Computed values

[r2SCAN+D3(BJ)] C20H12N4NiS8 [P-1, no. 2], pressurized to 4 GPa: atomic volume = 10.4 Å³ per atom; vs experiment: C20H12N4NiS8 (P-1) at ambient pressure: volume 13.13 Å³/atom (293 K, diffraction)
[DFT-HSE06] D019 WCo3, ε_biax = -2.4% in the (0001) plane: electronic density of states near the Fermi level (within about 0.2 eV) = 0.195 states/eV per atom, degree of spin polarisation around EF = -24.12 %, maximum spin magnetic moment on a single atom = 1.135 Bohr magnetons
[DFT-r2SCAN] Ca4Ni4Si3Ge [R3, no. 146], (0001) biaxial strain, ε∥ = +4.5%, ε⊥ = 0: average distance from each atom to its closest neighbor = 2.492 Å, shortest Ca–X distance (X in the first shell) = 2.901 Å, largest Ca–ligand distance in the first coordination shell = 3.908 Å
[HSE06+D3] InGaO3 [Cmc2_1, no. 36], ε_biax = +1% in the (010) plane: largest In–ligand distance in the first coordination shell = 2.257 Å, strain perpendicular to the (010) plane = -0.798 %
[DFT-HSE06] Rb4ZrTiAs4 [I222, no. 23], lattice parameters set to Rb4ZrTiSb4 values: average distance from each atom to its closest neighbor = 3.039 Å, mean distance between the arsenic site and the 2 closest atoms = 2.583 Å
[DFT-PBEsol] Rh5Pt4 [I4/mmm, no. 139], uniaxial strain ∥ [110]: -0.75%: atomic volume = 14.1 Å³ per atom
[DFT-HSE06] CaBr2 (calcium dibromide) [R-3m, no. 166]: calculated lowest direct band-gap energy E_dir = 5.835 eV
[PBE0] BaFeSeO6 [C2, no. 5], AFM ↑↓↑↓: maximum spin magnetic moment on a single atom = 1.891 Bohr magnetons, ΔE vs. the FM-start solution = 5.192 meV per Fe atom